Calculated properties

1. Co3PtGeSi3 in R3, +2.4% biaxial strain in the (0001) plane: PBE average DOS within approximately ±0.2 eV of the Fermi level 0.476 states/eV per atom, E_strain 12.40 meV atom⁻¹, mean in-plane normal stress in the tension-positive convention 6.556 GPa
2. tetragonal LaAlSi in I41md, ε_biax = -2.4% in the (001) plane: LDA atomic volume 21.1 Å3/atom
3. Ni3Cu3Sn2 in Pm, at 2.5 GPa: PBEsol lattice constant a 4.577 angstrom, b lattice parameter 4.235 angstrom, length of lattice vector c 5.298 angstrom, D_calc 9.768 g/cm³, mean nearest-neighbour distance 2.550 angstrom, minimum distance from Sn to its nearest neighbors 2.606 angstrom
4. hexagonal NbC in P63/mmc, lattice fixed to that of NbN: PET-OMAD-S (machine-learned potential) VRH shear modulus G 193.3 GPa, Young's modulus E in the Hill approximation 495.3 GPa, elastic stiffness constant C11 631.1 GPa, elastic stiffness constant C12 241.1 GPa, elastic stiffness constant C13 228.2 GPa, elastic stiffness constant C33 742.9 GPa [experimental value: unstrained NbC (Fm-3m): shear modulus 198 GPa (room-temperature experiment of Brown et al. 1966), Young's modulus 580 GPa]
5. hexagonal TiMo2C3 in P-6m2, ε_biax = +4.5% in the (0001) plane: r2SCAN average DOS within approximately ±0.4 eV of the Fermi level 0.415 states/eV per atom
6. CdPbO2, sheet, +2% biaxial strain in its plane: MS2 (remark: doubtful) conduction band minimum below the vacuum level 2.38 eV
7. cubic perovskite SrNbO3 in Pm-3m, +1% biaxial strain in the (001) plane, other dimensions held: PBE theoretical Eg 0.00 eV
8. rhombohedral MgCdSSe in R3m: PET-OMAD-S (machine-learned potential) atomic volume 20.0 Å3/atom
9. rhombohedral Au5Sb in R32: PET-OMat-S (machine-learned potential) atomic volume 19.2 Å3/atom
10. Ca2H3PO6 in P-62m, +2.4% uniaxial strain along [0001]: r2SCAN me* 0.59 m0
11. tetragonal V4Au5 in I4/mmm: PET-MAD-S 1.6 (machine-learned potential) atomic volume 15.8 Å3/atom
12. In3GaP4 in P-4m2: MACE-MPA-0+D3(BJ) (machine-learned potential) lowest zone-center optical phonon frequency (negative if imaginary) 61.91 cm^-1
13. tetrataenite (NiFe): PBE lowest zone-center optical phonon frequency (negative if imaginary) 201.0 cm^-1
14. CdBi2SnS6, sheet: PBEsol (remark: doubtful) ionization energy 6.33 eV
15. tetragonal Cd2SSe in P-4m2, ε_biax = +3% in the (001) plane: PBEsol lattice strain Δd/d0 of the (001) planes -4.579 %
16. Sc3AlO6 in Pm: PBE (remark: doubtful) me* 0.92 m0
17. monoclinic SiGe3O8 in C2: PBEsol E_form -1.99 eV per atom
18. monoclinic Sn2Ge4Se3Te3 in Cm: LDA theoretical Eg 0.23 eV
19. rhombohedral Li2MnV3O8 in R3m, at 2 GPa: SevenNet-l3i5 (machine-learned potential) atomic volume 10.7 Å3/atom
20. tetragonal CoAgCuAl in I-4m2: PBEsol lattice constant a 3.659 angstrom, length of lattice vector c 7.780 angstrom, D_calc 8.205 g/cm³, mean nearest-neighbour distance 2.587 angstrom, minimum distance from Ag to its nearest neighbors 2.587 angstrom, longest Ag bond length in the first coordination shell 2.670 angstrom
21. orthorhombic Sc3AlN4 in Cmmm, under uniaxial strain of -1% in the [001] direction: LDA (remark: without LO-TO splitting) highest Γ-point phonon frequency 713 cm^-1
22. CoCu in P4/nmm: r2SCAN net magnetic moment μ 0.90 μB per atom
23. tetragonal Pd2InSn in P4/mmm: PBEsol atomic volume 17.5 Å3/atom
24. monoclinic ScGaO3 in Cm: PBEsol atomic volume 11.1 Å3/atom
25. monoclinic Ge2Sb2Te5 in Cm: LDA (VWN) (remark: doubtful: the gap is so narrow that the bands may be crossed or inverted) theoretical Eg 0.05 eV [experimental value: Ge2Sb2Te5 (amorphous): optical gap 0.7 eV (optical absorption)]
26. AgTlSTe in P1: PBE D_calc 6.298 g/cm³, mean nearest-neighbour distance 2.627 angstrom, lattice constant a 7.694 angstrom, b lattice parameter 7.699 angstrom, length of lattice vector c 8.905 angstrom, average nearest-neighbor distance at the 4-coordinate Tl site 2.780 angstrom
27. K2TiF6 in P-3m1, +4.5% shear strain between [11-20] and [1-100]: r2SCAN E_strain 1.900 meV atom⁻¹, τ 0.944 GPa
28. monoclinic BaCoGaF7 in C2: PBE+U maximum local spin moment 2.790 μ_B
29. monoclinic GdGa3O6 in C2/m: PBE (remark: without LO-TO splitting) highest Γ-point phonon frequency 734 cm^-1
30. cubic Si in Ia-3, ε_biax = +1.5% in the (001) plane: EDIP (force field) (remark: without LO-TO splitting) highest Γ-point phonon frequency 561 cm^-1 [experimental value: unstrained Si (Fd-3m): highest zone-centre phonon 520 cm⁻¹ (Raman scattering)]
31. hexagonal LaSb2As3 in P-6m2, ε_biax = +1.5% in the (10-10) plane: r2SCAN atomic volume 26.9 Å3/atom
32. trigonal Ga2AlPAs2 in P3m1: PBEsol lowest zone-center optical phonon frequency (negative if imaginary) 58.86 cm^-1